Calculated properties

compound	symmetry	system	method	result	lab value
KO	P-62m	-	r2SCAN	computed lowest direct band-gap energy E_dir 2.748 eV	-
CsRb2MgBr5	Immm, #71	-	PBE0	computed lowest direct band-gap energy E_dir 5.698 eV	-
ordered Mg0.2Zn0.8S0.6Se0.4	R3m, #160	-	DD-r2SCANH	computed lowest direct band-gap energy E_dir 3.184 eV	-
HfZrPtSe6	P3m1, #156	-	HSEsol	computed lowest direct band-gap energy E_dir 1.384 eV	-
Au3TaSe2Te2	Cmm2, #35	-	r2SCANh	computed lowest direct band-gap energy E_dir 1.998 eV	-
Mg2Hg4Se5S	Cm, #8	-	ωB97X	computed lowest direct band-gap energy E_dir 5.364 eV	-
LaH2I	P-3m1, #164	-	rVV10	computed lowest direct band-gap energy E_dir 2.639 eV	-
NaGaO2	I-42d	-	LDA	computed lowest direct band-gap energy E_dir 2.780 eV	-
Cd2La2CuAgP4	Cm, #8	-	HSE06	computed lowest direct band-gap energy E_dir 0.839 eV	-
B3 beryllium selenide	-	-	CAM-B3LYP	computed lowest direct band-gap energy E_dir 8.500 eV	smallest direct gap 5.5 eV (zincblende, direct gap at zone centre)
Mg4ZnCdS6	C2/m, #12	-	DD-RSH-CAM	computed lowest direct band-gap energy E_dir 3.215 eV	-
Ga3BAs4	R3m, #160	keeping the Ga3BP4 lattice	HSE06	computed lowest direct band-gap energy E_dir 0.969 eV	-
BeCdO2	Pmn21, #31	-	HSE06	computed lowest direct band-gap energy E_dir 2.800 eV	-
K4NiP2S8	P-1, #2	-	BEEF-vdW	computed lowest direct band-gap energy E_dir 1.276 eV	-
cubic cadmium selenide	F-43m, #216	-	HSE06	computed lowest direct band-gap energy E_dir 1.508 eV	band gap 1.7 eV (zincblende, 300 K)
HfSeH2	R-3m, #166	-	HSE06+D3(BJ)	computed lowest direct band-gap energy E_dir 1.470 eV	-
SrHgF4	P4/mmm	on the lattice of CaHgF4	HSE06	computed lowest direct band-gap energy E_dir 4.531 eV; median optical excitation energy 15.29 eV	-
InSbO3	R3m, #160	P = 1.5 GPa	r2SCAN0	computed lowest direct band-gap energy E_dir 5.870 eV	-
CdB2GeO6	R-3	-	HSE06	computed lowest direct band-gap energy E_dir 5.815 eV	-
ordered CsCdBr0.5Cl2.5	Cm, #8	keeping the Cs2Pb2BrCl5 lattice	evGW0@r2SCAN	computed lowest direct band-gap energy E_dir 5.252 eV	-
HfSnS4	P3m1	+1.5% biaxial strain in the (0001) plane	r2SCAN+D3(BJ)	computed lowest direct band-gap energy E_dir 2.106 eV	-
lithium aluminate	I-42d, #122	-	PBEsol	computed lowest direct band-gap energy E_dir 5.188 eV	-
cubic BAs	F-43m	+2% uniaxial strain along [001], other dimensions held	HSE06	computed lowest direct band-gap energy E_dir 3.990 eV	unstrained BAs (zinc blende, F-43m): smallest direct gap 4.12 eV (300 K, spectroscopic ellipsometry)
GeBi4Te7	P-3m1	-2.4% uniaxial strain along [11-20]	GW (G0W0@PBEsol)	computed lowest direct band-gap energy E_dir 0.795 eV	unstrained GeBi4Te7 (P-3m1): band gap 0.21 eV (powder, temperature dependence of resistivity in the intrinsic region)